Calculated properties

TiFeS2 (titanium iron sulfide) (P-3m1, trigonal) by PBE => net magnetic moment μ 0.55 μB/atom
Fe3Ni2 (R-3m), (0001) surface, 12.3 Å film by PBE => net magnetic moment μ 1.93 μB/atom
MnAlGe, (100) film, about 8 Å thick by optB86b-vdW => net magnetic moment μ 0.76 μB/atom
HfVO4 (hafnium vanadium oxide) (P21, monoclinic), (100) slab, 9.6 Å thick layer by PBEsol => net magnetic moment μ 0.17 μB/atom
Sc-V compound Sc2V (P-6m2, hexagonal), (11-20) slab, 11.7 Å thick layer by PBE => net magnetic moment μ 0.52 μB/atom
CdMnCl4 (cadmium manganese chloride), two-dimensional structure by PBE+U => net magnetic moment μ 0.83 μB/atom
CoMnMo8Ni4Pt2 (I4/mmm, tetragonal) by BLYP => net magnetic moment μ 0.09 μB/atom
B2 CoTi (110), 10.5 Å thick layer by vdW-DF2 => net magnetic moment μ 0.16 μB/atom
monoclinic Cr3Te4 (110), 11.2 Å thick layer by PBEsol => net magnetic moment μ 1.43 μB/atom
Mn2PSbSe6 (R3, rhombohedral) by r2SCAN+rVV10 => net magnetic moment μ 0.80 μB/atom
CoAgCu2 (P3m1) by LDA => net magnetic moment μ 0.41 μB/atom
Sc, slab cut parallel to the (111) plane, ~8 Å thick, outermost Sc replaced by Ti by PBEsol => net magnetic moment μ 1.22 μB/atom
Co, (0001) film, about 10 Å thick, with Ni for the outermost Co by LDA => net magnetic moment μ 1.20 μB/atom
Mn2SbBi (P-6m2), (11-20) surface, 8.4 Å film by PBE => net magnetic moment μ 1.77 μB/atom
Co-Ir compound Co3Ir (P63/mmc, hexagonal) by PBEsol => net magnetic moment μ 1.22 μB/atom
GdYAl2O6 (R32) by r2SCAN+rVV10 => net magnetic moment μ 0.70 μB/atom
elpasolite CrF6KRb2 (110), 12.7 Å thick layer by PW91 => net magnetic moment μ 0.30 μB/atom
Sc2FeCoO6 (scandium iron cobalt oxide) (R3, rhombohedral) by PBEsol => net magnetic moment μ 0.50 μB/atom
beta-Mn2O7V2 (110), 10.2 Å thick layer by PBE => net magnetic moment μ 0.91 μB/atom
D03 CoFe3 (110) (Fm-3m, cubic), 6.0 Å thick layer by PBE => net magnetic moment μ 2.44 μB/atom
MnCoNi2B2 (manganese cobalt nickel boride) (Fmm2, orthorhombic), (110) slab, 5.4 Å thick layer by PBEsol => net magnetic moment μ 0.62 μB/atom
Co-Au compound Co3Au (Pm-3m, cubic) by PBE => net magnetic moment μ 1.31 μB/atom
CsCl-type CoFe (110), 10.0 Å thick layer by WC => net magnetic moment μ 2.26 μB/atom
AlBiO6ScTi (R3, rhombohedral) by PBE => net magnetic moment μ 0.07 μB/atom
MnS (Fm-3m), (001) surface, 9.9 Å film by LDA (remark: not the ground state) => net magnetic moment μ 1.86 μB/atom
Co-Al-Fe compound Co2AlFe (P4/mmm, tetragonal) by PBE => net magnetic moment μ 1.22 μB/atom; vs experiment: Co2AlFe (Fm-3m): saturation moment per atom 1.317 μB
MnPdTe2 (manganese palladium telluride) (P-3m1, trigonal), (10-10) slab, 14.3 Å thick layer by PBEsol => net magnetic moment μ 0.90 μB/atom
Ti-Mn-Co compound Ti2MnCo (P4/mmm, tetragonal), (110) slab, 8.4 Å thick layer by RPBE => net magnetic moment μ 0.29 μB/atom
Fe-Rh-Co compound Fe2RhCo (P4/mmm, tetragonal) by PW91 => net magnetic moment μ 2.16 μB/atom
Co6Fe2Ni6PdPt (I4mm, tetragonal) by PBE => net magnetic moment μ 1.31 μB/atom
VPt3Se8 (P-3m1), sheet, 2 layers by PBE+D3(BJ) => net magnetic moment μ 0.13 μB/atom
Pt-Ni compound PtNi2 (Immm, orthorhombic), (100) slab, 6.7 Å thick layer by vdW-DF-C09 => net magnetic moment μ 0.61 μB/atom